Computed values

compound & space group & system & experimental value & method & result \\
\hline
Ag2BaGeS4 & I-42m & - & - & HSE06 & calculated least direct gap 2.09 eV \\
tetragonal Ba3HfS5 & I4/mcm & - & - & PBE & calculated least direct gap 1.69 eV \\
trigonal Pd2Se3Tl & P-3m1 & - & - & PBE & calculated least direct gap 0.37 eV \\
PbF4 & P62 & - & - & HSE06 & calculated least direct gap 3.18 eV \\
Cs2TiSe3 & Cmcm & - & - & HSEsol & calculated least direct gap 1.73 eV; density 4.50 g/cm³ \\
monoclinic BC2LiO6 & C2 & - & - & HSE06 & calculated least direct gap 8.10 eV; density 2.09 g/cm³; energy above competing phases 9 meV/atom \\
Cu2ZnO2 & P41212 & - & - & HSE06 & calculated least direct gap 1.76 eV \\
double perovskite strontium yttrium niobate & - & - & band gap = 3.9 eV (powder, diffuse reflectance) & r2SCAN & calculated least direct gap 3.87 eV \\
gamma-triphosphorus pentanitride & Imm2 & - & - & r2SCAN & calculated least direct gap 3.92 eV \\
trigonal iron(II) iodide & P-3m1 & - & - & r2SCAN+rVV10 & calculated least direct gap 0.48 eV \\
trigonal Ba2IN & P-3m1 & - & - & HSE06 & calculated least direct gap 2.27 eV \\
monoclinic CrNiO6V & Cm & - & - & r2SCAN+U & calculated least direct gap 1.64 eV \\
trigonal BrClSr & P3m1 & - & - & r2SCAN+rVV10 & calculated least direct gap 5.23 eV \\
orthorhombic AuRbSe & Pmma & - & - & HSE06 & calculated least direct gap 2.43 eV \\
orthorhombic Br3Cu2Rb & Cmcm & - & - & HSEsol & calculated least direct gap 3.26 eV; density 4.50 g/cm³; energy above competing phases -9 meV/atom \\
monoclinic InNbO6Sr2 & P21/c & - & - & r2SCAN & calculated least direct gap 4.37 eV \\
monoclinic O3SbTa & C2/m & - & - & HSE06 & calculated least direct gap 1.57 eV \\
monoclinic Cl3H3NP & P21/m & non-spin-polarized & - & r2SCAN+D4 & calculated least direct gap 3.84 eV \\
rhombohedral barium magnesium carbonate & R-3c & - & BaMg(CO3)2 (norsethite, R32): density = 3.837 g/cm³ & PBE0 & calculated least direct gap 7.14 eV; density 3.79 g/cm³; energy above competing phases 1 meV/atom \\
cubic Br6Ca2CsTl & Fm-3m & - & - & HSEsol & calculated least direct gap 4.52 eV; calculated band gap with spin-orbit coupling 3.97 eV; density 4.19 g/cm³; energy above competing phases 44 meV/atom \\
tetragonal thallium gallium disulfide & I-4m2 & - & TlGaS2 (C2/c): density = 5.72 g/cm³ (single crystal, 293 K); TlGaS2 (monoclinic layered, C2/c): band gap = 2.46 eV (300 K); TlGaS2 (monoclinic, C2/c): smallest direct gap = 2.62 eV (single crystal, low temperature, exciton peak plus estimated exciton binding energy, exciton absorption) & HSEsol & calculated least direct gap 2.39 eV; calculated band gap with spin-orbit coupling 1.41 eV; density 6.24 g/cm³; energy above competing phases 60 meV/atom \\
rhombohedral F3Na4O2Sc & R-3m & - & - & HSE06 & calculated least direct gap 6.18 eV \\
Cs2AgAlC6 & Imm2 & - & - & r2SCAN & calculated least direct gap 3.53 eV \\
trigonal SrSO4·H2O & P32 & - & - & r2SCAN+rVV10 & calculated least direct gap 6.49 eV \\
monoclinic iodine monochloride & P21/c & - & - & r2SCAN+D4 & calculated least direct gap 2.09 eV \\
triclinic BaGdMo2O6 & P-1 & - & - & r2SCAN+U & calculated least direct gap 1.07 eV \\
rhombohedral KO2Ti & R-3m & - & - & r2SCAN+U & calculated least direct gap 1.79 eV \\
orthorhombic zinc metaborate & Pna21 & - & - & r2SCAN & calculated least direct gap 5.68 eV \\
orthorhombic Fe2GdLaO6 & Pmn21 & - & - & r2SCAN+U & calculated least direct gap 2.69 eV \\
Cs3Pb3BiSb2 & P3m1 & - & - & HSE06 & calculated least direct gap 0.75 eV \\
monoclinic Cl2Pd3S4 & C2/m & - & - & HSE06 & calculated least direct gap 1.78 eV \\
trigonal CIPSe & P31c & - & - & PBE & calculated least direct gap 0.78 eV \\